DFT results

[DFT-PBE] Pd3Pt2 in Immm: formation energy from the elements = 0.0 eV atom⁻¹
[DFT-r2SCAN] O4SnZn3 in Cm: formation energy from the elements = -1.5 eV atom⁻¹
[DFT-PBE] ilmenite-type lithium metatantalate, (0001) surface plane, 19.3 Å thin film: valence band maximum below the vacuum level = 6.7 eV
[DFT-PBE] α-elemental bismuth, (11-20) surface plane, 6.9 Å thin film: E_surf = 0.4 J/m^2; vs measured: Bi (phase not stated): mean surface energy 0.55 J/m² (523 K, approximate value)
[PBE+D3(BJ)] S6Ti2Zr in P-3m1, neutral V_S (site 1 of 3), periodic cell with 36 atoms (remark: doubtful: the moment doesn't fit the electron count, so bands are partly filled on this k-mesh): total spin moment per cell = 1.088 Bohr magnetons, max. atomic spin moment ms = 0.128 Bohr magnetons
[PBE+D3(BJ)] NbWO4 in P-6m2, under +1.5% of biaxial strain in the (0001) plane: cell length a = 2.935 angstrom, lattice constant c = 9.794 angstrom
[DFT-PBE] Ag6AlSn in Pmm2, Cu_Ag (site 4 of 4), substitution level 1/24: average DOS within approximately ±0.4 eV of the Fermi level = 0.291 states/eV per atom
[DFT (LDA)] C7Si5 in Cm: average DOS within approximately ±0.4 eV of the Fermi level = 0.096 states/eV per atom
[DFT-PBE] Bi3La5 in P63/mcm, neutral La_i, 32-atom host supercell, La-rich regime: E_form = 1.7 eV
[PET-OMAD-S (machine-learned potential)] In3NPSb in P3m1: elastic stiffness coefficient c44 = 18.56 GPa, Poisson's ratio (Hill) = 0.360, polycrystalline longitudinal sound velocity = 3.907 km s⁻¹, speed of sound (shear waves, polycrystal) = 1.827 km s⁻¹, Debye temperature (elastic) = 211.1 K
[PET-MAD-S 1.6+D3(BJ) (machine-learned potential)] MoS3SeW in Pm, nanosheet, 1 ML: cleaving energy = 0.5 J/m^2
[rev-vdW-DF2] MoReS3Se in Pm: formation energy from the elements = -0.7 eV atom⁻¹
[DFT (LDA)] 4Ha-niobium(IV) selenide, nanosheet, 1 ML: work function φ = 5.8 eV; vs measured: NbSe2 (P63/mmc): work function 5.9 eV
[PET-OMAD-S (machine-learned potential)] C2Si5Sn in Cm, (010) surface plane, 8.9 Å thin film: E_surf = 1.2 J/m^2
[DFT-PBE] AgAu3In in P3m1, (11-20) surface plane, 4.6 Å thin film: average DOS within approximately ±0.2 eV of the Fermi level = 0.284 states/eV per atom
[DFT-PBEsol] C2GeSi2Sn in I-4m2, neutral C_i, periodic cell with 54 atoms: average DOS within approximately ±0.4 eV of the Fermi level = 0.154 states/eV per atom